DFT results

Hf₂ZrAl (Pmm2) (+0.8% isotropic strain within the (010) plane) was studied in PET-MAD-S 1.6 (machine-learned potential), where its total energy per atom referenced to zero strain equals 1.704 meV atom⁻¹ and its half-trace of the in-plane stress tensor (compression negative) equals 1.462 GPa.

TiNiAl₂ (I4/mmm) (+4.5% uniaxial strain parallel to [001]) was studied in MACE-MPA-0 (machine-learned potential), where its total energy per atom referenced to zero strain equals 7.458 meV atom⁻¹ and its uniaxial tensile stress (negative in compression) equals 3.602 GPa.

ScGaAl₂O₆ (R3) was studied in DFT-PBE, where its Hill shear modulus equals 97.57 GPa, its Young's modulus (Voigt–Reuss–Hill average) equals 251.4 GPa, its single-crystal elastic constant C11 equals 363.5 GPa, its single-crystal elastic constant C12 equals 155.1 GPa and its single-crystal elastic constant C13 equals 107.2 GPa.

Within MACE-MPA-0 (machine-learned potential), Pb₂SSe (R3̄m) is found to have a bulk modulus K of 46 GPa.

AuCu3In4 (P3m1) was studied in DFT (LDA) (remark: doubtful: it includes the strain energy of another functional's geometry), where its formation energy equals 0.12 eV per atom.

Within DFT-PBE, TiTaCSi (R3m) (pressure: 3 GPa) is found to have a DOS near EF (about ±0.2 eV) of 0.575 states/eV per atom and an average Fermi velocity of 4.434 10⁵ m/s.

Within DFT-PBEsol, Hf₄Zr₂CP₅ (Cm) is found to have a volume of 16.7 Å³/atom.

Within DFT-PBE, La2RuAlO6 (I4/m) is found to have a DOS near EF (about ±0.2 eV) of 0.429 states/eV per atom, a near-EF spin polarization of -89.27 % and a highest spin moment of any atom of 0.682 μB.

HgZnSSe (P3m1) was studied in DFT-PBEsol (remark: doubtful: the gap is so narrow that the bands may be crossed or inverted), where its calculated minimum vertical band gap equals 0.085 eV.

Within PBE+D3, Bi₃Sb (Pm) (+2.25% uniaxial strain parallel to [001]) is found to have a total energy per atom referenced to zero strain of 2.498 meV atom⁻¹ and a uniaxial tensile stress (negative in compression) of 0.961 GPa.

RuSi (P2₁3) (cell parameters taken from FeSi) was studied in DFT-HSE06 (remark: doubtful: the step to a band edge, which was taken from another method's bands, may not hold here), where its calculated band gap equals 0.54 eV.

GeSi2N4 (P21/m) was studied in PBE0@PBE, where its calculated minimum vertical band gap equals 5.898 eV.

MnPSe₃ (R3̄) (pressure: 8 GPa) was studied in rev-vdW-DF2, where its highest spin moment of any atom equals 3.834 μB. Experiment gives MnPSe3 (R-3) at ambient pressure an ordered moment of 4.74 μB (for Mn, 4.2 K, neutron powder diffraction).

Within SevenNet-0+D3(BJ) (machine-learned potential), trigonal LiNbO₃ is found to have a lowest q = 0 optical phonon frequency ν_opt (minus sign if imaginary) of 135.4 1/cm.

Within DFT-PBEsol, MnNiB2P2 (Pm) (-2.4% biaxial strain in the (010) plane) is found to have a longest P–X distance (X = first-shell neighbor) of 2.381 Å and a (010) out-of-plane strain of 2.461 %.

Ba4BiSb (I4mm) was studied in DFT (LDA), where its volume equals 40.1 Å³/atom.